HSE06+D3 run on ZrTeSe4 in C2/m, 2D form, 2-layer-thick film finished: ionization potential = 5.8 eV
HSE06 run on KGaH2 (0 0 1) in Cmcm, 4.5-Å-thick slab finished: ionization potential = 3.5 eV
TASK run on AcBr2I (0 0 1) in Cmcm, 9.5-Å-thick slab finished: ionization potential = 7.1 eV
PBEsol run on GeSi2 (1 0 0) in P21/m, H-capped slab of thickness 11.0 Å finished: ionization potential = 4.8 eV
vdW-DF-cx run on Y2Sc3GaN6 in C2/m, (100) surface, 13.7 Å film finished: ionization potential = 2.8 eV
r2SCAN run on SrAuAs (1 1 0) in I41md, 4.6-Å-thick slab finished: ionization potential = 3.5 eV
PBEsol run on ilmenite-type sodium manganese trichloride (10-11), 5.4-Å-thick slab finished: ionization potential = 5.1 eV
HSE06 run on ScIn4N5 in I4/m, (100) surface, 7.3 Å film (remark: doubtful: the cells may differ in a second way, such as a distortion that only some of them made, so their differences needn't come from the stated change) finished: ionization potential = 4.7 eV
r2SCAN+D3(BJ) run on ordered WS1.5Te0.5, 2D form (remark: doubtful) finished: ionization potential = 6.0 eV
r2SCAN run on K2Pd3Te4 (0 0 1) in Fmmm, 6.7-Å-thick slab finished: ionization potential = 3.6 eV
LDA run on PtS2 (platinum(IV) sulfide) in P63mc, 2D form, 1-layer finished: ionization potential = 6.5 eV
PBEsol run on Ca2GeS4 (0 0 1) in Fddd, 11.3-Å-thick slab finished: ionization potential = 6.1 eV
r2SCAN+SOC run on SrO (strontia) in P63/mmc, (10-11) facet, 11.9-Å-thick slab finished: ionization potential = 4.6 eV
LDA run on ZrS2Br2, sheet finished: ionization potential = 6.3 eV
HSE06+D3 run on HgI2 (mercury(II) iodide) in I41/amd, 2D form, 2-layer-thick film finished: ionization potential = 6.9 eV
PBEsol run on Sr2SbBr (11-20) in R-3m, 9.5-Å-thick slab finished: ionization potential = 3.8 eV
TPSS run on CsKPdH2 (1 1 0) in I4mm, 6.0-Å-thick slab finished: ionization potential = 2.8 eV
rev-vdW-DF2 run on KSrRhH6 (1 1 0) in F-43m, 10.8-Å-thick slab finished: ionization potential = 5.1 eV
HSE06 run on CoFCl in P21/m, sheet, 1 layer finished: ionization potential = 8.1 eV
HSE06 run on 2H-cuprous aluminate (10-10) in P63/mmc, 7.4-Å-thick slab finished: ionization potential = 5.4 eV
SCAN run on rutile TiO2 in P42/mnm, (110) surface, 9.8 Å film finished: ionization potential = 7.7 eV [expt.: ionisation energy 8 eV ((110) face)]
LDA run on ordered Sn0.25Ge0.75 (11-20) in R3m, H-capped slab of thickness 6.3 Å finished: ionization potential = 4.7 eV
HISS+SOC run on Cs5CuBi2 in R-3m, (11-20) surface, 6.4 Å film finished: ionization potential = 1.5 eV
r2SCAN+D3(BJ) run on ScAgF4 (1 1 0) in P21/c, 9.7-Å-thick slab finished: ionization potential = 6.8 eV
BLYP+D3(BJ) run on CsMgBi (1 0 0) in P4/nmm, 7.5-Å-thick slab finished: ionization potential = 2.6 eV
r2SCAN+D4 run on ordered K0.4Li0.6Br (0 1 0) in C2/m, 4.2-Å-thick slab finished: ionization potential = 6.9 eV
PBEsol run on ordered Hg0.4Zn0.6S0.8Se0.2 (0 1 0) in Cm, 7.9-Å-thick slab finished: ionization potential = 5.8 eV
HSE06 run on Pb2CdSeTe2 in P3m1, (11-20) surface, 10.9 Å film finished: ionization potential = 5.2 eV
HSE12 run on clinopyroxene SrCoGe2O6 (0 0 1), 10.5-Å-thick slab finished: ionization potential = 6.7 eV
LDA run on BaH4O2Br2 (0 0 1) in C2/c, 15.2-Å-thick slab finished: ionization potential = 6.7 eV
HSE06 run on RuPS (1 0 0) in P21/c, 16.0-Å-thick slab finished: ionization potential = 5.6 eV
r2SCAN run on KBaBi, film with its surfaces parallel to the (11-20) planes, with a thickness of about 12 Å finished: ionization potential = 2.5 eV